Substitutional phosphorus on the sulfur site (P_S) (site 2 of 3) in S4Se4Sn3Ti [Cm, no. 8] (12.5% P) was studied in DFT (r2SCAN), where its length of lattice vector a equals 13.07 Å, its unit-cell parameter b equals 7.566 Å, its c-axis lattice parameter equals 7.684 Å, its mean dopant–neighbour distance over the 3 closest atoms equals 2.352 Å and its atomic volume change ΔΩ/Ω_0 equals 4.902 %. The (110) facet of intermetallic Cr2In [I4/mmm, no. 139] (8.5 Å film) was studied in r2SCAN+rVV10, where its DOS within ~0.2 eV of E_F equals 0.602 states/eV per atom. An atomically thin sheet of gallium selenide GaSe [P-6m2, no. 187] (2 layers) was studied in HSE06@PBE, where its computed VBM–CBM gap equals 2.20 eV. In experiments on GaSe (trilayer, P-6m2), the band gap is 2.3 eV (few layers, film, 3 layers, scanning tunnelling spectroscopy). The (110) facet of zincblende CSn [F-43m, no. 216] (8.9 Å film, hydrogen-capped) was studied in rSCAN, where its CBM depth below vacuum equals 2.63 eV. The (11-20) facet of Ga2NP [R3m, no. 160] (7.1 Å film) was studied in DFT (PBE), where its average nearest-neighbour interatomic distance equals 2.030 Å, its slab thickness between the outermost nuclei equals 6.390 Å and its min. internuclear distance equals 1.893 Å. The (11-20) facet of rhenium nitride Re3N [P-6m2, no. 187] (4.2 Å film) was studied in DFT (r2SCAN), where its DOS within ~0.2 eV of E_F equals 1.007 states/eV per atom. Within DFT (PBEsol), the (11-20) facet of niobium carbide Nb2C [P-3m1, no. 164] (6.3 Å film) is found to have an electron work function of 3.48 eV. The (001) facet of intermetallic Fe3Ni4 [C2/m, no. 12] (5.8 Å film) was studied in SevenNet-0 (machine-learned potential), where its surface energy σ equals 1.52 J/m^2.